Calculated properties

Compound; Symmetry; System; Functional; Remark; Workfunction [eV]; experiment
K (potassium metal); Im-3m; (110) surface plane, 7.4 Å thick layer; GGA-PBE; doubtful: the k-mesh, or the interpolation on it, may be too coarse; 2.42; work function 2.39 eV (single crystal, (110) face)
GaFeMo; I4mm; (100) surface plane, 4.3 Å thick layer; GGA-PBEsol; doubtful; 4.19; -
CoFeB2; P2_1/m; (010) surface plane, 4.5 Å thick layer; GGA-PBE; -; 5.08; -
ZrHf2CN; R3m; (11-20) surface plane, 8.1 Å thick layer; r²SCAN; -; 3.43; -
tetragonal iron monotelluride; -; 2D form, 2L; LDA; -; 4.43; FeTe (P4/nmm): work function 4.43 eV (film, 10 layers, (001) face, UPS)
Fe2Si (diiron silicide); I4/mmm; (001) surface plane, 17.6 Å thick layer; GGA-PBEsol; -; 4.64; -
NiFeB2; Pmn2_1; (100) surface plane, 4.6 Å thick layer; GGA-PBEsol; doubtful; 5.17; -
WMoN2; P3m1; (11-20) surface, 4.4 Å film; GGA-PBEsol; -; 3.71; -
Mo2WSi6; C222; (001) surface plane, 13.2 Å thick layer; GGA-PBE; -; 4.21; -
Mo2N; R-3m; (11-20) surface, 5.8 Å film; GGA-PBEsol; -; 4.13; Mo2N (phase not stated): work function 5.33 eV
NiPdGe2; P2_1/m; (010) surface plane, 7.1 Å thick layer; PW91; -; 4.52; -
ordered PtGe0.5Si0.5; P2_1/m; (010) surface plane, 5.5 Å thick layer; RPBE; -; 4.66; -